crystal	symmetry	system	theory	remark	result	lab value
RhW2	Fd-3m, No. 227	-	r²SCAN	-	enthalpy of formation 0.41 eV atom⁻¹	-
InTlFr2Br6	Fm-3m, No. 225	-	GGA-PBEsol	-	elastic stiffness constant C44 3.00 GPa; ν_H 0.348; polycrystalline longitudinal sound velocity 2.234 km s⁻¹; polycrystalline shear wave velocity 1.077 km s⁻¹; elastic Debye temperature θ_D 107.2 K	-
ZnAgNi2	P4/mmm, No. 123	-	MACE-MPA-0 (machine-learned potential)	doubtful: it relaxed to a cell whose proportions differ from the given one's by over 8%	elastic stiffness constant C44 83.80 GPa; ν_H 0.336; polycrystalline longitudinal sound velocity 4.596 km s⁻¹; polycrystalline shear wave velocity 2.287 km s⁻¹; elastic Debye temperature θ_D 323.2 K	-
rhombohedral NbLiO3	R3c, No. 161	-	r²SCAN	-	calculated E_g^dir 4.057 eV	smallest direct gap = 4.12 eV (optical absorption)
Ga2Cu2Y	I4/mmm, No. 139	-	MACE-MPA-0 (machine-learned potential)	-	arithmetic mean of the Voigt and Reuss shear moduli 36.41 GPa; VRH Young's modulus 96.17 GPa; elastic stiffness constant C11 117.6 GPa; elastic stiffness constant C12 64.92 GPa; elastic stiffness constant C13 78.34 GPa; elastic stiffness constant C33 130.8 GPa	-
Rb2TeO4	I4/mmm, No. 139	-	r²SCAN	-	enthalpy of formation -1.49 eV atom⁻¹	-
AlIn3P3Sb	Pmm2, No. 25	-	PET-OMat-S (machine-learned potential)	without LO-TO splitting	highest phonon wavenumber at q = 0 (without LO–TO splitting) 380 1/cm	-
InAgMg2S4	Cm, No. 8	-	r²SCAN	-	B_0 56 GPa	-
YLiCl4	C2/m, No. 12	-	HSE06+D3	-	unit cell dimension a 13.70 angstrom; lattice parameter b 3.912 angstrom; cell length c 6.602 angstrom; crystallographic density D_x 2.550 g/cm3; nearest-neighbor distance averaged over all atoms 2.610 angstrom; conventional-cell β 119.0 °	-
AgCaCoH6	F-43m	-	r²SCAN	-	enthalpy of formation -0.29 eV atom⁻¹	-
VTaC	P31m, No. 157	-	GAM	-	density of states within about 0.2 eV of the Fermi energy 0.483 states/eV per atom	-
Pt2Cu3Al3	P-62m	on the lattice of Ni2Cu3Al3	revTPSS	-	density of states within about 0.2 eV of the Fermi energy 0.248 states/eV per atom	-
Sr3Ag2Zn2P4	P-3m1	-	PET-OMat-S (machine-learned potential)	-	average volume per atom 22.7 Å³ per atom	-
RhMnCaP2	I-4m2, No. 119	under uniaxial strain of +1% in the [100] direction	MACE-MPA-0 (machine-learned potential)	-	average volume per atom 15.7 Å³ per atom	-
InSb-I	-	-	PET-MAD-S 1.6 (machine-learned potential)	-	average volume per atom 35.0 Å³ per atom	volume = 33.98 Å³/atom (diffraction)
MoTiSi	P4/nmm, No. 129	-	optB88-vdW	-	enthalpy of formation -0.46 eV atom⁻¹	-
AuCs5O2Te	P4/mmm, No. 123	-	PET-OMat-S (machine-learned potential)	-	softest optical mode frequency at q = 0 (negative if unstable) 30.13 1/cm	-
RhHgF6	R-3, No. 148	-	GGA-PBEsol	-	softest optical mode frequency at q = 0 (negative if unstable) 101.1 1/cm	-
AgTa2Cl12	P-1, No. 2	-	r2SCAN+D3(BJ)	-	average volume per atom 25.3 Å³ per atom	-
YBiSe2F2	Pm	-	vdW-DF3-opt1	-	BiSeF–YSeF mixing energy (P3m1 endmembers as reference) -8.840 meV atom⁻¹	-
BeLiAs	P6_3mc, No. 186	-	r²SCAN	-	directionally averaged hole effective mass (harmonic mean) 0.234 m_e	-
LaPdGe2Sn	I4mm, No. 107	-	PET-OMat-S (machine-learned potential)	-	B_0 78 GPa	-
BaAu2Bi2	P21/m	-	GGA-PBEsol	-	average distance from the Bi site to its first coordination shell 2.898 angstrom	-
GaFe2Zr2	C2/m, No. 12	-	SevenNet-l3i5 (machine-learned potential)	-	average volume per atom 16.1 Å³ per atom	-